Simulation summary

compound	space group	case	method	remark	result	expt.
bcc Mo	-	pressurized to 3 GPa	MEAM (force field)	-	volume 15 Å³/atom	Mo (Im-3m) at ambient pressure: volume = 15.58 Å³/atom (diffraction)
GaScN₂	P-4m2, tetragonal	-	PBEsol	-	lowest optical phonon at the zone centre (negative if imaginary) 193.6 cm⁻¹; mean electronic relative permittivity 6.596	-
Ta₂O₅	I4/mmm, tetragonal	-	PBE	-	electron effective mass 0.41 m_e	-
SiSn	Cm	-	revPBE	-	formation energy 0.4 eV/atom	-
FePS₃	C2/m, monoclinic	-	rVV10	not the ground state	largest spin moment on one atom 3.183 μB	ordered moment = 4.52 μB (monoclinic layered, single crystal, for Fe, 2 K, single-crystal neutron diffraction)
Pt₄S₂Se₃Te₃	P3m1, trigonal	-	r2SCAN+D3(BJ)	-	density of states within about 0.4 eV of the Fermi level 0.278 states/eV per atom	-
B₂NP	P-6m2, hexagonal	-	PBE+D3(BJ)	-	volume 12 Å³/atom	-
SiGe	Pmma, orthorhombic	biaxially strained by -1.2% in the (100) plane	Tersoff (force field)	-	volume 21 Å³/atom	-
ZrPtNi2Si4	Pm	-	PBEsol	-	density of states within about 0.2 eV of the Fermi level 0.371 states/eV per atom	-
Al₃PAs₂	P3m1, trigonal	-	MACE-MPA-0 (machine-learned potential)	-	bulk modulus 88 GPa	-
beta-Y₂Si₂O₇	-	+0.5% [010] uniaxial strain	PBEsol	-	energy relative to the unstrained cell 0.103 meV/atom; uniaxial stress, positive in tension 0.485 GPa	-
cubic La₂O₃	Ia-3, cubic	biaxially strained by +0.8% in the (111) plane	PBEsol	without LO-TO splitting	highest zone-center phonon 505 cm-1	unstrained La2O3 (P-3m1): highest zone-centre phonon = 408 cm⁻¹ (single crystal, Raman spectroscopy)
GeSi₃O₈	C2/m, monoclinic	biaxially strained by -1.6% in the (001) plane	SevenNet-0 (machine-learned potential)	without LO-TO splitting	highest zone-center phonon 930 cm-1	-
CuIn₃As₂Se₂	P-4m2, tetragonal	-3% [110] uniaxial strain	PBEsol	-	energy relative to the unstrained cell 2.839 meV/atom	-
PbReS₂Se₂	P3m1, trigonal	pressurized to 1.5 GPa	rev-vdW-DF2	-	density of states within about 0.2 eV of the Fermi level 0.848 states/eV per atom	-
In₂AlP₃	P3m1, trigonal	biaxially strained by +2% in the (11-20) plane	PBE	-	calculated smallest direct gap 0.733 eV	-
Mg₅AgAuZn₅	Pm, monoclinic	biaxially strained by -1.5% in the (010) plane	PBEsol	-	volume 17 Å³/atom	-
FePdPt₂	P4/mmm, tetragonal	in the FePdNi₂ lattice	LDA (VWN)	-	magnetic moment 0.9 μB/atom	-
SiO2	P6222	-2.4% biaxial strain in the (10-10) plane	PBEsol	-	lattice constant c 5.454 Å; density 2.429 g/cm³; mean distance to the nearest neighbour 1.616 Å; shortest distance from Si to its first shell of neighbours 1.612 Å; longest distance from Si to its first shell of neighbours 1.620 Å; strain normal to the (10-10) plane 2.523 %	unstrained SiO2 (β-quartz, P6222): a = 5, c = 5.5 Å, density = 2533 kg/m³ (high-temperature phase)
Pb2ZrTiO6	P4/mmm	-	MACE-MPA-0 (machine-learned potential)	without LO-TO splitting	highest zone-center phonon 716 cm-1	-
Ca₂FeAl₂O₆	P1, triclinic	-	PBE+U	-	largest spin moment on one atom 3.620 μB	-
MnSeTe	P2₁/c, monoclinic	+1.2% [001] uniaxial strain	PBEsol	-	lattice constant a 6.101 Å; lattice constant b 6.158 Å; lattice constant c 6.311 Å; density 7.348 g/cm³; mean distance to the nearest neighbour 2.473 Å; shortest distance from Te to its first shell of neighbours 2.525 Å	-
PbReSe₄	P3m1, trigonal	pressurized to 0.5 GPa	rev-vdW-DF2	-	magnetic moment 0.1 μB/atom	-
Sn₂GeSi₃N₈	Pm, monoclinic	+2.4% strain along the [001] axis, no transverse cell relaxation	PBE	doubtful: the cell isn't fully relaxed	hole mass (harmonic mean over directions) 2.661 m_e; energy relative to the unstrained cell 4.338 meV/atom; uniaxial stress, positive in tension 4.863 GPa	-